formula	space group	system	functional	remark	result	experiment
tetragonal SrAl$_{2}$HfO$_{6}$	#123	-	PBEsol	-	m$_{e}$* 0.55 m_0	-
rhombohedral LiBiTiSnO$_{6}$	#146	under uniaxial strain of +1.5% in the [11$\bar{2}$0] direction	r2SCAN	doubtful	harmonic average of the effective mass of holes over crystal directions 2.726 m_0	-
orthorhombic CrTiZrN$_{3}$	#44	+1% isotropic strain within the (001) plane	PBEsol	-	near-Fermi-level density of states (DOS, window half-width ≈ 0.2 eV) 0.366 states/eV per atom; spin polarization around the Fermi energy -19.20 %; maximum local spin moment 2.434 Bohr magnetons	-
tetragonal MnFeCo$_{3}$Ni$_{3}$	#99	+0.75% isotropic strain within the (001) plane	MEAM (force field)	-	average volume per atom 11.3 Å3/atom	-
tetragonal Sr$_{2}$FeTeO$_{6}$	#87	-	PBEsol	-	ΔE$_{f}$ -1.99 eV per atom	-
Mg3Sb2	P-3m1	-3% biaxial strain in the (10-10) plane, other dimensions held	LDA (VWN)	-	calculated band-gap energy 0.00 eV	unstrained Mg3Sb2 (P-3m1): band gap 0.82 eV (0 K)
Zn2InAl3O8	Cm	-1.5% biaxial strain in the (010) plane	PBE	doubtful	harmonic average of the effective mass of holes over crystal directions 1.983 m_0	-
rock-salt HfN	Fm-3m	-	PBE	-	average volume per atom 11.8 Å3/atom	volume 11.53 Å³/atom (diffraction)